First-principles data

- Ba1 O6 Sn1 Sr1 Ti1 (F-43m): PBEsol total (electronic + ionic) dielectric constant 41.4
- CsKI2O6 (Pm): PBEsol total (electronic + ionic) dielectric constant 10.4
- Ba2 Hf1 O6 Zr1 (Fm-3m): PBEsol total (electronic + ionic) dielectric constant 52.2
- MgP2 (Pna21): PBEsol total (electronic + ionic) dielectric constant 9.7
- ordered YSe0.25S1.75 (P1): r²SCAN+D3(BJ)-ATM total (electronic + ionic) dielectric constant 11.2
- Al4 Ba1 O8 Pb1 (Pm): PBEsol total (electronic + ionic) dielectric constant 12.7
- Co1 H6 Li1 Na2 (Fm-3m): PBEsol total (electronic + ionic) dielectric constant 10.9
- As1 Ge1 Mg1 P1 (I2_12_12_1): PBEsol (remark: doubtful) total (electronic + ionic) dielectric constant 13.2
- B1 Ga1 N2 (P3m1): PBEsol total (electronic + ionic) dielectric constant 10.5
- O3 Sr2 Zn1 (C2/c): r²SCAN+D3(BJ) total (electronic + ionic) dielectric constant 14.7
- CaAl2Te4 (I422): PBEsol total (electronic + ionic) dielectric constant 16.2
- F3 Lu1 (Pm-3m): PBEsol total (electronic + ionic) dielectric constant 6.4; vs experimental value: F3 Lu1 (Pnma): static permittivity 9.093 (along a, 295 K, polarized infrared reflectance)
- Ba2 Li2 P1 Sb1 (P-6m2): PBEsol (remark: doubtful) total (electronic + ionic) dielectric constant 28.6
- Ge2 O8 Si1 Sn1 (P2/m): r2SCAN total (electronic + ionic) dielectric constant 12.4
- Li8ZnCdN4 (P2/m): PBEsol (remark: doubtful) total (electronic + ionic) dielectric constant 10.6
- Al1 In3 N6 Sc2 (P31m): PBEsol total (electronic + ionic) dielectric constant 12.3